Calculated properties

We ran SevenNet-0 (machine-learned potential) on LiNbO₂ in P6₃/mmc (uniaxial [112̄0] strain of -3.6%) and found that its cell volume per atom is 9.8 Å3/atom. Experimentally, unstrained LiNbO2 (P63/mmc) has a volume of 9.66 Å³/atom (diffraction).
When Cu4CdHgSn2Te8 in Amm2 (at 4 GPa) is calculated with HSE06, the calculated E_g^dir is 0.550 eV.
We ran SCAN+rVV10 on Mo₂Se₂Te₄V in P3m1 (in the HfMo₂Se₂Te₄ lattice) and found that its net magnetization is 0.13 μ_B/atom.
We ran TPSSh on Cd2SiGeP3As in P1 and found that its calculated E_g is 1.79 eV.